Simulation summary

## sellaite (MgF₂)
an optimally tuned hybrid results
calculated electronic band gap: 13.46 eV
lab value: band gap = 12.2 eV

## antifluorite Li₂S (space group Fm3̄m, cubic)
DFT (r2SCAN) results
atomic volume: 15.4 Å^3/atom
lab value: volume = 15.62 Å³/atom (diffraction)

## MnNi3 (space group I4/mmm)
DFT (r2SCAN) results
E_form: -0.13 eV atom⁻¹

## Mn₃ScSi (space group C2/m, monoclinic)
DFT (r2SCAN) results
density: 5.28 g cm⁻³
E_compound − E_competing phases: 127 meV/atom
cohesive energy: 3.96 eV atom⁻¹
density of states at the Fermi level: 0.65 per eV per atom

## ErYO2(SeO4) (space group Cc)
r2SCAN+rVV10 results
E_form: -2.60 eV atom⁻¹

## GaCo₆Ge (space group Fm3̄m, cubic)
DFT (r2SCAN) results
maximum local magnetic moment: 1.67 μ_B
saturation magnetisation μ_0M_s: 1.20 T
magnitude of the spin polarization at the Fermi level: 43 %
energy of the lowest non-ferromagnetic order relative to the ferromagnetic state: 59 meV per magnetic atom

## PdNi₃Sb₃ (space group P6₃mc, hexagonal)
DFT (r2SCAN) results
atomic volume: 17.2 Å^3/atom

## ScFe₃O₆ (space group P2₁, monoclinic)
r2SCAN+U results
maximum local magnetic moment: 3.89 μ_B
saturation magnetisation μ_0M_s: 0.00 T
energy of the lowest non-ferromagnetic order relative to the ferromagnetic state: -194 meV per magnetic atom

## Ti₂SiN₄ (space group Pbam, orthorhombic)
DFT (r2SCAN) results
calculated electronic band gap: 0.00 eV

## L12 Pd3Sn (space group Pm-3m)
DFT (r2SCAN) results
excess of the DOS just below EF over the DOS just above EF: 83 %
electronic density of states N(E) just above or just below EF, whichever is smaller: 0.07 per eV per atom

## PdInF5 (space group P21)
DFT (r2SCAN) results
E_form: -2.17 eV atom⁻¹

## NbO(AsO4) (space group P4/n)
hybrid DFT (HSE06) results
E_form: -2.00 eV atom⁻¹

## AlB2-type CrB₂
DFT (r2SCAN) results
calculated electronic band gap: 0.00 eV
lab value: band gap = 0 eV (a metal, no gap)

## Al₄Be₁₅O₂₁ (space group Cm, monoclinic), gap: HSE06, wavelength: 150, thickness: 500
an independent-particle absorption spectrum (r2SCAN, shifted to HSE06's gap) results
calculated offset of the absorption edge above Eg: 0.01 eV
real part of the complex refractive index at 150 nm: 1.91
birefringence value (Δn) at λ = 150 nm: 0.018

## HfAl₂CaO₆ (space group Pmn2₁, orthorhombic)
DFT (r2SCAN) results
E_form: -3.44 eV atom⁻¹

## CrNbC₂ (space group R3̄m, rhombohedral), double counting: fixed, bands: pbesol, kelvin: 600
PBEsol+DMFT at 600 K with a fixed double counting results
DMFT magnetic-ion character of the band-edge states (lesser of the two edge values, 0 if there is no gap or a broad band defines it): 0.00 %